Within EAM (force field), FePt4Ni4 (No. 139) is found to have an average volume per atom of 12 Å³ per atom.
Within rVV10, UCo6Ge6 (No. 191) is found to have an average volume per atom of 14 Å³ per atom.
Ca3RhCu (No. 11) (biaxial ε∥ = +0.8%, (100) plane) was studied in MACE-MPA-0 (machine-learned potential), where its average volume per atom equals 25 Å³ per atom.
RhGa2O6 (No. 58) was studied in PBEsol, where its average volume per atom equals 11 Å³ per atom.
Within PBEsol, Ta3Co3Al2 (No. 155) is found to have an average volume per atom of 14 Å³ per atom.
SrAgAs (No. 109) was studied in PET-MAD-S 1.6 (machine-learned potential), where its average volume per atom equals 25 Å³ per atom. Experiment gives SrAgAs (P63/mmc) a volume of 24.55 Å³/atom (diffraction).
Sr2Ni2SnSi3 (No. 8) (+1.5% axial strain in the [100] direction) was studied in HSE06, where its average volume per atom equals 20 Å³ per atom.
C10F8 (P21/c) (+1.6% uniaxial strain along [010]) was studied in r2SCAN+D3(BJ), where its average volume per atom equals 12 Å³ per atom. In experiments on unstrained C10F8 (P21/c), the volume is 11.76 Å³/atom (100 K, diffraction).
Within SevenNet-0+D3(BJ) (machine-learned potential), ordered Sc2Se1.5Te1.5 (No. 166) (biaxial ε∥ = -0.75%, (0001) plane) is found to have an average volume per atom of 25 Å³ per atom.
Within LDA, Nb5Cd (No. 65) is found to have an average volume per atom of 18 Å³ per atom.
Hg7Se5Te2 (No. 160) (biaxial ε∥ = +1.5%, (0001) plane) was studied in PET-OMAD-S+D3(BJ) (machine-learned potential), where its average volume per atom equals 30 Å³ per atom.
Within MACE-MPA-0+D3(BJ) (machine-learned potential), InAl3S4 (P63mc) is found to have an average volume per atom of 23 Å³ per atom.
Within r²SCAN, Zr4Fe2Pt2SbAs3 (C2) (-1.5% biaxial strain in the (100) plane) is found to have an average volume per atom of 18 Å³ per atom.
RhCu2Al4 (C2/m) was studied in LDA, where its average volume per atom equals 13 Å³ per atom.
WCo2 (No. 12) was studied in r²SCAN (remark: doubtful: the run may have ended in a false, metastable or unconverged electronic or spin state), where its average volume per atom equals 12 Å³ per atom.
SrCo2O3 (Cmmm) was studied in r²SCAN, where its average volume per atom equals 13 Å³ per atom.